Relaxed structures from a DFT study of 2H-WSe2 (P63/mmc) with Br on 1% of the Se sites (3.2×10²⁰ cm⁻³); bulk layered crystal, periodic array of neutral dopants, at the undoped r2SCAN+rVV10 lattice

They can include metastable forms, forms that only their symmetry keeps from distorting, and reference structures, such as a clean host or a free molecule. Many lattices were held, and may come from another functional.

A doped cell (1 Br, 99 Se and 50 W atoms), relaxed in r2SCAN+rVV10 on the undoped crystal's lattice:
150
Lattice="0 0 13.1509 16.5001 0 0 8.2501 14.2895 0" pbc="T T T"
Se 1.651 0.953 1.617
Se 4.95 0.953 1.618
Se 8.25 0.953 1.618
Se 11.549 0.953 1.617
Se 14.85 0.953 1.615
Se 3.301 3.811 1.618
Se 6.6 3.811 1.618
Se 9.899 3.811 1.618
Se 13.2 3.811 1.618
Se 16.5 3.811 1.618
Se 4.95 6.668 1.618
Se 8.25 6.668 1.618
Se 11.55 6.668 1.618
Se 14.85 6.669 1.618
Se 18.15 6.668 1.618
Se 6.6 9.526 1.617
Se 9.9 9.526 1.618
Se 13.2 9.526 1.618
Se 16.5 9.526 1.618
Se 19.8 9.526 1.618
Se 8.25 12.384 1.615
Se 11.551 12.384 1.618
Se 14.85 12.384 1.618
Se 18.149 12.384 1.618
Se 21.45 12.384 1.615
W 3.301 1.906 3.287
W 6.6 1.905 3.288
W 9.899 1.906 3.287
W 13.2 1.905 3.286
W 16.501 1.905 3.286
W 4.95 4.763 3.288
W 8.25 4.763 3.288
W 11.549 4.763 3.287
W 14.85 4.764 3.287
W 18.151 4.763 3.287
W 6.6 7.62 3.287
W 9.9 7.62 3.287
W 13.201 7.621 3.287
W 16.499 7.621 3.287
W 19.801 7.62 3.287
W 8.249 10.479 3.286
W 11.551 10.479 3.287
W 14.85 10.478 3.287
W 18.149 10.479 3.287
W 21.451 10.479 3.286
W 9.9 13.338 3.286
W 13.2 13.338 3.287
W 16.5 13.338 3.287
W 19.8 13.338 3.286
W 23.1 13.337 3.284
Se 1.65 0.953 4.956
Se 4.95 0.953 4.957
Se 8.25 0.953 4.957
Se 11.55 0.953 4.956
Se 14.85 0.953 4.954
Se 3.301 3.811 4.957
Se 6.6 3.811 4.958
Se 9.9 3.811 4.957
Se 13.2 3.811 4.956
Se 16.501 3.811 4.956
Se 4.95 6.668 4.957
Se 8.25 6.668 4.957
Se 11.55 6.668 4.957
Se 14.85 6.669 4.957
Se 18.15 6.668 4.957
Se 6.6 9.526 4.956
Se 9.9 9.526 4.956
Se 13.2 9.526 4.957
Se 16.5 9.526 4.957
Se 19.8 9.526 4.956
Se 8.25 12.384 4.954
Se 11.55 12.385 4.956
Se 14.85 12.384 4.957
Se 18.15 12.385 4.956
Se 21.45 12.384 4.954
Br 23.1 13.337 8.104
Se 3.296 1.903 8.2
Se 6.6 1.906 8.196
Se 9.904 1.903 8.2
Se 13.194 1.92 8.185
Se 16.506 1.92 8.185
Se 4.951 4.763 8.196
Se 8.249 4.763 8.196
Se 11.548 4.767 8.195
Se 14.85 4.769 8.194
Se 18.153 4.767 8.195
Se 6.6 7.625 8.2
Se 9.902 7.617 8.195
Se 13.201 7.622 8.195
Se 16.499 7.622 8.195
Se 19.798 7.617 8.195
Se 8.259 10.467 8.185
Se 11.555 10.476 8.194
Se 14.85 10.478 8.195
Se 18.145 10.476 8.194
Se 21.441 10.467 8.185
Se 9.915 13.335 8.185
Se 13.205 13.337 8.195
Se 16.496 13.337 8.195
Se 19.785 13.335 8.185
W 1.634 0.943 9.863
W 11.566 0.943 9.863
W 4.951 0.951 9.867
W 8.249 0.951 9.867
W 14.85 0.984 9.86
W 3.299 3.813 9.867
W 6.6 3.811 9.868
W 9.901 3.813 9.867
W 13.199 3.812 9.862
W 16.501 3.812 9.862
W 4.948 6.668 9.867
W 8.252 6.668 9.867
W 11.553 6.67 9.867
W 14.85 6.672 9.866
W 18.147 6.67 9.867
W 6.6 9.545 9.863
W 9.901 9.525 9.862
W 13.203 9.525 9.866
W 16.497 9.525 9.866
W 19.799 9.525 9.862
W 8.277 12.369 9.86
W 11.552 12.384 9.862
W 14.85 12.381 9.867
W 18.148 12.384 9.862
W 21.423 12.369 9.86
Se 3.292 1.901 11.531
Se 6.6 1.905 11.538
Se 9.908 1.901 11.531
Se 13.21 1.908 11.537
Se 16.49 1.908 11.537
Se 4.95 4.763 11.538
Se 8.25 4.763 11.538
Se 11.552 4.764 11.536
Se 14.85 4.764 11.534
Se 18.149 4.764 11.536
Se 6.6 7.63 11.531
Se 9.901 7.622 11.536
Se 13.201 7.622 11.538
Se 16.499 7.622 11.538
Se 19.799 7.622 11.536
Se 8.257 10.486 11.537
Se 11.551 10.478 11.534
Se 14.85 10.478 11.538
Se 18.149 10.478 11.534
Se 21.443 10.486 11.537
Se 9.898 13.327 11.537
Se 13.2 13.335 11.536
Se 16.5 13.335 11.536
Se 19.802 13.327 11.537
Se 23.1 13.337 11.495
